Computed values

Formula	Symmetry	Case	Method	Remark	Result	lab value
rhombohedral MgHgSeTe	R3m	-	GGA-PBEsol	-	B_0 42 GPa	-
HfZrP2F2	-	freestanding sheet	HSE06@PBE	-	computed E_gap 1.6 eV	-
hexagonal ordered In0.25Ga0.75N	P6_3mc	[1-100], [0001] shear strain component = +3.38%	PET-OMat-S (machine-learned potential)	-	strain-induced change in total energy 3.657 meV per atom; τ_shear 2.689 GPa	-
cubic RbGaO2	Fd-3m	(001) plane strained biaxially by +2%	LDA	-	effective mass of electrons 0.30 m_e	-
cubic Zr5SiN8	F-43m	-	GGA-PBEsol	-	B_0 223 GPa	-
Pd2Mg3	P-3m1	-	PET-MAD-S 1.6 (machine-learned potential)	-	formation energy from the elements -0.5 eV atom⁻¹	-
trigonal In6PAs5	P3m1	(0001) plane strained biaxially by -2.4%	HSE06	-	computed E_gap 0.6 eV	-
tetragonal HfZr2TiO8	I-42m	(110) plane strained biaxially by -3%	r²SCAN	without LO-TO splitting	ω_max(Γ) 765 cm⁻¹	-
orthorhombic Cs4HFBr2	Cmmm	(010) plane strained biaxially by -1.2%	GGA-PBE	-	strain-induced change in total energy 0.976 meV per atom; direction-averaged in-plane stress σ_ip (positive for tension) -0.307 GPa	-
monoclinic Ti2RuCu	P2_1/m	-	LDA	-	volume per atom 14 Å³/atom	-
orthorhombic Ba3Ti2SnO9	Cmm2	-	GGA-PBE	doubtful: it includes the strain energy of another functional's geometry	formation energy from the elements -2.8 eV atom⁻¹	-
orthorhombic Tl2Ga2SeTe3	Fmm2	-0.75% [100] uniaxial strain	GGA-PBEsol	doubtful: the k-points may have missed a band edge, or a crossing of bands	computed E_gap 0.2 eV	-
trigonal ordered Ga0.625Al0.375Se	P3m1	(0001) plane strained biaxially by -1%	r2SCAN+rVV10	-	hole eff. mass (directional harmonic avg.) 0.430 m_e	-
tetragonal In5AlN6	P-4m2	+2.25% biaxial strain parallel to (001), zero out-of-plane strain	mBJ	-	computed E_gap 0.8 eV	-
monoclinic PtPdSe2S2	P2_1	uniaxial [100] strain of +3%, laterally clamped	rev-vdW-DF2	-	average nearest-neighbor distance 2.317 Å; d_min(Pd–first shell) 2.351 Å; longest Pd–neighbour distance in the first coordination sphere 2.503 Å	-
cubic SiIn	Fm-3m	-	GGA-PBE	-	volume per atom 22 Å³/atom	-
NaCl-type SnSb	-	-	SCAN	-	electronic density of states near the Fermi level (within about 0.2 eV) 0.456 states/eV per atom; mean Fermi velocity ⟨v_F⟩ 13.72 10⁵ m/s	-
rhombohedral Ta3W2C3Si2	R3m	-	GGA-PBEsol	-	formation energy from the elements -0.3 eV atom⁻¹	-
tetragonal ordered Sn0.75Ge0.25Se	P4/mmm	-	r²SCAN	-	density ρ 5.956 g cm⁻³; average nearest-neighbor distance 2.904 Å; cell length a 4.181 Å; cell parameter along the c axis 11.88 Å; ⟨d_NN⟩ (Sn site, 6-fold coordination) 2.972 Å	-
trigonal InGaAlSb3	P3m1	-	GGA-PBE	-	computed E_gap 0.0 eV	-
cubic FeIrMn2	Fm-3m	-	GGA-PBEsol	-	electronic density of states near the Fermi level (within about 0.2 eV) 0.955 states/eV per atom; mean Fermi velocity ⟨v_F⟩ 2.966 10⁵ m/s; spin polarisation of the electronic states near the Fermi level 80.77 %; maximum local spin moment 2.691 μ_B	-
half-Heusler ZrPtGe	F-43m	on the lattice of TiPtGe	PET-OMat-S (machine-learned potential)	without LO-TO splitting	ω_max(Γ) 245 cm⁻¹	-
GeSe	-	sheet	r²SCAN	doubtful: it relaxed to a cell whose proportions differ from the given one's by over 8%	hole eff. mass (directional harmonic avg.) 0.326 m_e	-
trigonal ordered In0.5Ga0.5P	P3m1	(0001) plane strained biaxially by +1.2%	r²SCAN	-	strain-induced change in total energy 3.294 meV per atom; direction-averaged in-plane stress σ_ip (positive for tension) 1.941 GPa	-
VIr2NbO8	Imm2	-	MACE-MPA-0 (machine-learned potential)	doubtful: it relaxed to a cell whose proportions differ from the given one's by over 8%	lowest q = 0 optical phonon frequency ν_opt (minus sign if imaginary) 58.06 cm⁻¹	-
orthorhombic SrCaTiSnO6	Pmmm	external pressure of 2.5 GPa	r²SCAN	doubtful	effective mass of electrons 1.82 m_e	-
cubic BaSrHfSnO6	F-43m	-	r²SCAN	doubtful	hole eff. mass (directional harmonic avg.) 1.217 m_e	-
monoclinic HfTiNb2N4	P2/m	+2% [010] uniaxial strain	GGA-PBEsol	-	computed E_gap 0.0 eV	-
1T-PtS2	P-3m1	fixed PtSe2 cell	LDA	without LO-TO splitting	ω_max(Γ) 305 cm⁻¹	PtS2 (P-3m1): highest zone-centre phonon 343 cm⁻¹ (film, Raman)
4H-SiC	P63mc	+2.4% biaxial strain in the (0001) plane, other dimensions held	RPBE	-	strain-induced change in total energy 20.98 meV per atom; direction-averaged in-plane stress σ_ip (positive for tension) 12.39 GPa	-
hexagonal Ti9Nb	P-6m2	-	GFN1-xTB (tight binding)	-	volume per atom 17 Å³/atom	-
tetragonal EuBi2O4I	P4/mmm	-	MACE-MPA-0 (machine-learned potential)	-	volume per atom 19 Å³/atom	volume 18.52 Å³/atom (diffraction)